Computed values

CrS2 (chromium sulfide) in R-3m by rev-vdW-DF2 (remark: doubtful) => ΔEf -0.6 eV per atom
Pt4GeSi in P-6m2 by GGA-PBE (remark: doubtful: it includes the strain energy of another functional's geometry) => ΔEf -0.3 eV per atom
corundum-type Ga2O3 by PBEsol+D3 (remark: doubtful: it includes the strain energy of another functional's geometry) => ΔEf -2.0 eV per atom [observed: Ga2O3 (C2/m): formation enthalpy = -1080 kJ/mol (298 K)]
FeCoSeTe, nanosheet by revPBE (remark: doubtful: it includes the strain energy of another functional's geometry) => ΔEf -0.2 eV per atom
In8PAs6Sb in Pmm2 by PET-OMAD-S (machine-learned potential) => ΔEf -0.2 eV per atom
zinc-blende TiSb by SCAN (remark: doubtful: it includes the strain energy of another functional's geometry) => ΔEf 0.2 eV per atom [observed: TiSb (P63/mmc): formation enthalpy = -126.6 kJ/mol, or -0.6561 eV/atom (powder, 298 K, high-temperature direct synthesis calorimetry)]
Tl2Ga2SeTe3 in Cmmm by PET-OMat-S (machine-learned potential) => ΔEf -0.4 eV per atom
Pb8Se7Te in C2/m by rev-vdW-DF2 (remark: doubtful: it includes the strain energy of another functional's geometry) => ΔEf -0.6 eV per atom
BiSb3Se6 in R3m by PBE+D3 => ΔEf -0.3 eV per atom
InAl4GaN6 (indium aluminum gallium nitride) in P3m1 by DFT-LDA => ΔEf -1.3 eV per atom
Ge2BiIn3S8 in C222 by GGA-PBE => ΔEf -0.3 eV per atom
half-Heusler NbFeBi in F-43m by r²SCAN => ΔEf 0.2 eV per atom